Calculated properties

Q: What does PBEsol give for SnSi5 (C2/m, #12)?
A: The calculated VBM–CBM gap is 0.21 eV.

Task: estimate the PBE result for ZrTi3VN5 (I4mm).
Answer: E_f -1.51 eV per atom

Task: estimate the PBEsol result for Fe6HfSi6 (P6/mmm, #191) (remark: not the ground state; doubtful: it includes the strain energy of another functional's geometry).
Answer: E_f -0.58 eV per atom

Task: estimate the rev-vdW-DF2 result for MoNbSe4 (P-6m2, #187) (biaxially strained by +0.75% in the (0001) plane).
Answer: lattice parameter a 3.402 Å, unit cell dimension c 12.88 Å, theoretical density 6.491 g/cm³, avg. NN distance rNN 2.577 Å, min. Nb–1NN distance 2.597 Å and longest center-to-vertex distance in the Nb coordination polyhedron 2.597 Å

Task: estimate the PBE result for a nanosheet of ordered MoSe0.5S1.5 (uniaxial strain εxx = +2.4%, x ∥ shortest lattice vector).
Answer: directionally averaged hole effective mass (harmonic mean) 2.742 m₀, ΔE vs. the undeformed cell 5.613 meV/atom and uniaxial stress (tension positive) 2.561 N/m

Q: What does PBE0 give for 3R-CuScO2 (uniaxial strain ε = -1.2% along [0001])?
A: The calculated minimum vertical band gap is 4.506 eV.
Experimentally, unstrained CuScO2 (3-layer polytype, R-3m) has an optical gap of 3.88 eV (powder, UV-vis absorption spectra).

Q: What does PBE give for fcc copper?
A: The compression modulus is 139 GPa.
In the lab, Cu (Fm-3m) shows a bulk modulus of 140 GPa (fcc).

Task: estimate the PBE result for Al8NaBa (C2/m, #12) (in the unit cell of BaSrAl8) (remark: doubtful).
Answer: mean density of states in a window of roughly ±0.2 eV centred on EF 0.279 states/eV per atom

Task: estimate the r2SCAN+D3(BJ) result for Mo3WSe3Te5 (Pm, #6) (biaxially strained by +1.5% in the (001) plane).
Answer: V/N 24.2 Å³/atom

Q: What does PBE+U give for MoVO3F2 (Cmcm)?
A: The maximum local spin moment is 2.590 Bohr magnetons.

Q: What does PET-OMAD-S (machine-learned potential) give for BST50 (P4mm, #99) (uniaxial strain ε = +1.2% along [100])?
A: The V/N is 12.3 Å³/atom.

Task: estimate the PBE result for ordered Sn0.375Si0.125Ge0.5 (P3m1, #156) (uniaxial strain ε = +2% along [0001]).
Answer: calculated VBM–CBM gap 0.00 eV

Task: estimate the PBE result for manganese sulfide (P6_3/mmc, #194) (P = 9 GPa) (remark: doubtful).
Answer: mean Fermi speed 2.640 10⁵ m/s

Q: What does PBE give for Ni3PtSi4 (P2_1, #4) (uniaxial strain ε = +3% along [001])?
A: The lattice parameter a is 5.268 Å, the lattice parameter b is 5.697 Å, the unit cell dimension c is 7.006 Å, the theoretical density is 7.638 g/cm³, the avg. NN distance rNN is 2.325 Å and the min. Si–1NN distance is 2.273 Å.

Q: What does PBEsol give for AlGa2P2N (P3m1, #156) (biaxially strained by -0.5% in the (11-20) plane)?
A: The V/N is 17.0 Å³/atom.

Q: What does PET-OMat-S (machine-learned potential) give for ε-iron monosilicide?
A: The V/N is 11.0 Å³/atom.